Cd2GeO4 (I4/mmm) by LAK => electron band mass 0.20 mₑ [expt.: Cd2GeO4 (amorphous): electron mass 0.33 m_e]
Bi2S3 (P21/m) by GGA-PBEsol => bulk modulus 23 GPa [expt.: Bi2S3 (Pnma): bulk modulus 36.6 GPa (pressure-volume equation of state)]
Sr2CdZnO2Se2 (P3m1) by LAK => electron band mass 0.24 mₑ
MnNi6Zn (P-6m2), ε_[1-100] = -1.2%, uniaxial by r²SCAN => strain averaged over the two transverse directions 0.360 %
La3In4Ge2 (C2/m), -3% (001) biaxial strain by r²SCAN => density of electronic states g(E) within roughly 0.2 eV on either side of the Fermi level 0.349 states/eV per atom, strain energy 27.55 meV/atom, mean biaxial stress (tension positive) -5.664 GPa
Cu2ZnGeTe4 (C2) by MACE-MPA-0 (machine-learned potential) => mean atomic volume 28 A^3/atom
C2H6Cd (P21/c) by HSE06+D3 (remark: doubtful) => orientationally averaged effective hole mass (harmonic average) 1.385 mₑ
C10H6Br2AgI4N2 (P-1), 3 GPa by LDA (remark: doubtful: the average over energy may be far from the value at the Fermi level itself, and can even change the other way) => density of electronic states g(E) within roughly 0.4 eV on either side of the Fermi level 0.120 states/eV per atom
BaSrPt2Ge6 (Amm2) by r²SCAN => mean atomic volume 21 A^3/atom
Sc3InAlN5 (R3m), -1.5% biaxial strain in the (10-10) plane by r²SCAN (remark: doubtful) => electron band mass 0.48 mₑ
NiCo2Ge2 (P4/mbm), 5 GPa by LDA => density of electronic states g(E) within roughly 0.2 eV on either side of the Fermi level 0.673 states/eV per atom
U2Rh2Sn (P4/mbm) by LDA => near-E_F spin polarization 62.24 %, max. atomic spin moment m_s 0.943 Bohr magnetons [expt.: ordered moment 0.53 μB (for U)]
Al4BP5 (I-4m2) by r²SCAN => elastic stiffness c13 70.61 GPa, elastic stiffness c33 177.6 GPa, elastic stiffness c44 71.89 GPa, Poisson's ratio (Voigt–Reuss–Hill average) 0.252, calculated Vickers hardness (empirical relation) 8.905 GPa, polycrystalline longitudinal sound velocity 8.540 km/s
Ti2SiGe (C2/m), -1% biaxial strain in the (100) plane by GGA-PBEsol => density of electronic states g(E) within roughly 0.2 eV on either side of the Fermi level 0.522 states/eV per atom, strain energy 1.528 meV/atom, mean biaxial stress (tension positive) -1.572 GPa
Li2CeN2 (P-3m1) by HSE (remark: doubtful: it includes the strain energy of another functional's geometry) => E_form -1.1 eV per atom
MnCoPd2Ni2 (P2/m), +1.5% [010] uniaxial strain, lateral dimensions fixed by PET-OMat-S (machine-learned potential) => strain energy 2.216 meV/atom, uniaxial stress (tension positive) 3.581 GPa
C6H16Cu2N2O12 (P-1), 1.5 GPa by r2SCAN+D3(BJ) => b-axis lattice constant 7.145 Å, volumetric mass density 2.288 g/cc, average nearest-neighbor distance 1.137 Å, minimum first-shell distance around O 0.975 Å, maximum distance from O to its first-shell neighbors 1.280 Å
Ag3NO3Se (R3c), +1% uniaxial strain along [1-100] by HSE => computed energy band gap 1.8 eV
Pt2Ni3B2 (C2/m) by r²SCAN => minimum first-shell distance around Pt 2.219 Å, maximum distance from Pt to its first-shell neighbors 2.219 Å
C2H12Ga2N2 (P21/c), 8 GPa by rVV10 => computed energy band gap 4.2 eV
Ge2Te5 (C2/m), strained +1.8% in shear between [100] and [010] by optPBE-vdW => strain energy 0.457 meV/atom, shear stress 0.240 GPa
K2CuAuBr6 (I4/mmm) by rSCAN => computed lowest direct band-gap energy E_dir 0.400 eV
AlB4N5 (I-4), ε_[001] = +1.5%, uniaxial by PET-MAD-S 1.6 (machine-learned potential) => mean atomic volume 7 A^3/atom
ZrSi5N8 (I-4) by HSE => computed energy band gap 4.7 eV
CdGeTeO6 (P-31m), -0.5% (0001) biaxial strain by HSE06+D3(BJ) => density of electronic states g(E) within roughly 0.4 eV on either side of the Fermi level 0.474 states/eV per atom
MnCdAl2 (I4/mmm) by HSE12s => magnetic moment 0.0 μ_B/atom
CuAl6 (I4/mmm), -1.5% biaxial strain in the (001) plane by r²SCAN => computed energy band gap 0.0 eV
TiAu3 (Pm-3m) by EAM (force field) => mean atomic volume 17 A^3/atom
Ni4Ag3 (I4/mmm) by PET-OMat-S (machine-learned potential) => E_form 0.2 eV per atom
BaSrO4 (C2/m), 4 GPa by GGA-PBEsol => maximum distance from Ba to its first-shell neighbors 2.680 Å, change in cell volume -6.953 %
Ni4Cu5Al3 (P3m1) by r2SCAN+rVV10 => density of electronic states g(E) within roughly 0.4 eV on either side of the Fermi level 0.456 states/eV per atom
Fe6GaGe (P-6m2) by SCAN => 589 nm reflectivity 57.02 %, n(589 nm) 3.319, imaginary refractive index (589 nm) 3.498, n(193 nm) 2.063, imaginary refractive index (193 nm) 2.106